Calculated properties

## PtSnS2Se2 in C2/m, freestanding sheet, 1L
DFT (LDA) results
E_vac − E_VBM: 6.13 eV

## monoclinic InSe in C2/m, sheet, 4 layers
DFT (LDA) results
E_vac − E_VBM: 5.61 eV

## rutile tin dioxide, (001) surface, 8.0 Å thick film
WC results
E_vac − E_VBM: 6.48 eV
experiment: SnO2 (rutile, P42/mnm): ionisation energy 8.5 eV

## Al5GaN6, thin film exposing the (10-10) face, t_film ≈ 9 Å, surface ∥ parent {11-20}_hex, In replacing the outermost Al
rSCAN results
E_vac − E_VBM: 5.34 eV

## Ge7C in Cm, (010) surface, 3.8 Å thick film
DFT-PBEsol results
E_vac − E_VBM: 4.92 eV

## MoSSe in P63mc, freestanding sheet, thickness of 3 layers
PBE+D3(BJ) results
remark: doubtful
E_vac − E_VBM: 3.83 eV

## InGaP2 in P3m1, (11-20) surface, 6.0 Å film
DFT-HSE06 results
E_vac − E_VBM: 5.95 eV

## ordered InSe0.5S0.5 in R3m, freestanding sheet, thickness of 2 layers
HSE06@PBE results
remark: doubtful
E_vac − E_VBM: 6.08 eV

## LiNbO3-type zinc metatitanate, (11-20) surface, 7.7 Å thick film
DFT-PBE results
E_vac − E_VBM: 7.01 eV

## MgCdSTe in R3m, (11-20) surface, 8.6 Å film
DFT-HSE06 results
E_vac − E_VBM: 6.35 eV

## rutile titanium dioxide in P42/mnm, (100) surface, 4.6 Å thick film
PBE+U results
E_vac − E_VBM: 7.97 eV
experiment: TiO2 (P42/mnm): ionisation energy 7.57 eV (single crystal, (001) face, UPS work function plus XPS valence-band edge)

## Ga3Al2P4As in Imm2, (100) surface, 7.9 Å film
HSE06@PBE results
E_vac − E_VBM: 5.88 eV

## ordered Cd0.5Zn0.5Te in P3m1, (11-20) surface, 4.5 Å thick film
HSE06@PBE results
E_vac − E_VBM: 6.11 eV

## PbSnSe2, freestanding sheet
HSEsol results
remark: doubtful
E_vac − E_VBM: 4.43 eV

## CoNaF4 in Cmmm, (010) surface, 10.7 Å thick film
DFT-PBEsol results
E_vac − E_VBM: 7.07 eV

## cesium platinum iodide (Cs2PtI6) in Fm-3m, (111) surface, 6.5 Å thick film
DFT-PBE results
E_vac − E_VBM: 5.44 eV

## AlNaSi in P4/nmm, (100) surface, 8.2 Å thick film
RPBE results
E_vac − E_VBM: 3.22 eV

## Bi2O3 in P-421c, (001) surface, 8.3 Å film
r2SCAN+rVV10 results
E_vac − E_VBM: 6.51 eV

## alpha-tin monoxide, freestanding sheet, 1L
r2SCAN+D3(BJ) results
E_vac − E_VBM: 5.71 eV
experiment: SnO (P4/nmm): ionisation energy 4.65 eV (film, p-type, measured in air, photoelectron spectroscopy in air)

## barium sulfide (BaS) in P63/mmc, (11-20) surface, 8.7 Å thick film
DFT-r2SCAN results
E_vac − E_VBM: 4.29 eV
experiment: BaS (cubic, Fm-3m): ionisation energy 4.9 eV (298 K, photoelectric threshold)

## monoclinic HfO2 in P21/c, (001) surface, 10.5 Å film
DFT-HSE06 results
remark: doubtful: a label or description may not fit the structure that was computed
E_vac − E_VBM: 8.29 eV

## germanium arsenide (GeAs), freestanding sheet
DFT-r2SCAN results
E_vac − E_VBM: 5.52 eV

## CuLiS2 in Pnnm, (100) surface, 11.7 Å thick film
PBE+D3(BJ) results
E_vac − E_VBM: 5.85 eV

## ordered In0.25Al0.75N in Cm, (010) surface, 6.4 Å thick film
DFT-PBEsol results
E_vac − E_VBM: 5.66 eV